formula & space group & system & functional & remark & calculated electronic band gap [eV] & expt. \\
\hline
In$_2$S$_2$Te & R3m & -1.5% [0001] uniaxial strain & DFT-LDA & - & 0.00 & - \\
Co$_2$NiAl$_5$ & I4mm & -2.4% [100] uniaxial strain & DFT (r2SCAN) & - & 0.00 & - \\
CaAuAs & I41md & - & r²SCAN+D3(BJ) & - & 0.00 & - \\
Ti$_3$VCr$_2$N$_2$ & P$\bar{3}$m1 & - & MVS & doubtful & 0.00 & - \\
TaNi$_3$ & Pmmn & +2% strain along the [100] axis, no transverse cell relaxation & DFT (PBEsol) & - & 0.00 & - \\
MgCdZnSe$_2$S & P1 & P1 configuration, 56% heteroatomic pairs & PBE0-1/3 & - & 3.70 & - \\
HfSnS$_3$Se & Cm & -0.8% [010] uniaxial strain & HSE06+D3(BJ) & - & 0.51 & - \\
BiVSe$_4$ & Pnna & at the lattice parameters of BiTaSe$_4$ & hybrid DFT (HSE06) & - & 0.00 & - \\
Cl & Cmce & 6 GPa & DFT (r2SCAN) & - & 2.84 & - \\
ZnGeP$_2$ & Fdd2 & - & DFT (r2SCAN) & - & 1.44 & ZnGeP2 (chalcopyrite, I-42d): band gap = 2.2 eV (298 K) \\
Rb$_2$MnF$_6$ & P6$_3$mc & spin polarisation off & LDA+U & - & 0.00 & - \\
LuLiO$_2$ & P6$_3$/mmc & - & HSEsol & - & 4.41 & - \\
Sc$_2$Se$_3$ & Fddd & - & DFT (PBEsol) & - & 0.39 & band gap = 2.13 eV \\
CaRhCoP2 & I-4m2 & at 16 GPa & hybrid DFT (HSE06) & - & 0.00 & - \\
CrAuSe$_4$ & P2/m & 120° magnetic spiral & DFT-LDA & - & 0.00 & - \\
BaCd$_2$P$_2$ & P$\bar{3}$m1 & (11$\bar{2}$0) plane strained biaxially by -1.5% & WC & - & 0.58 & unstrained BaCd2P2 (P-3m1): band gap = 1.51 eV (extrapolated with Varshni's formula, for 0 K, by photoluminescence) \\
Pb$_5$Se$_4$Te & P3m1 & - & optB88-vdW & - & 0.80 & - \\
BiBr$_2$I & C2/m & - & DFT-LDA & - & 2.43 & - \\
ZnZrF$_6$ & P$\bar{3}$1c & - & DD-RSH-CAM & - & 12.79 & - \\
Ga$_4$B$_3$P$_7$ & Imm2 & - & hybrid DFT (HSE06) & - & 1.40 & - \\
LuCo$_2$As$_2$ & I4/mmm & - & WC & - & 0.00 & - \\
CdTiSi$_2$O$_7$ & C2 & - & QSGW & - & 6.41 & - \\
C$_2$H$_6$Zn & P2$_1$/c & 3 GPa & DFT-LDA & - & 3.82 & - \\
SnGe$_2$Si$_{13}$ & P$\bar{4}$2m & - & DFT (r2SCAN) & - & 0.50 & - \\
Ba$_2$Ru$_2$O$_7$ & Fd$\bar{3}$m & at the lattice parameters of Ca$_2$Ru$_2$O$_7$ & DFT (r2SCAN) & - & 0.00 & - \\
Li$_4$Zn$_3$ & P6/mmm & - & LDA (VWN) & - & 0.00 & - \\
Ag2CuTiSe4 & I-4 & - & GAM & - & 0.00 & - \\
Cu$_2$TiSeTe$_2$ & Cmc2$_1$ & -0.5% [010] uniaxial strain & hybrid DFT (HSE06) & - & 0.00 & - \\
BaZnIn & P6$_3$/mmc & - & DFT (PBEsol) & - & 0.00 & - \\
Zr$_3$Pt$_4$Sb$_4$ & I$\bar{4}$2m & - & DFT (r2SCAN) & - & 1.21 & - \\
Pd$_3$S & Cmcm & -1.5% [100] uniaxial strain & DFT (PBEsol) & - & 0.00 & - \\
MgCd3Zn2S6 & P3m1 & - & DFT (r2SCAN) & - & 1.90 & - \\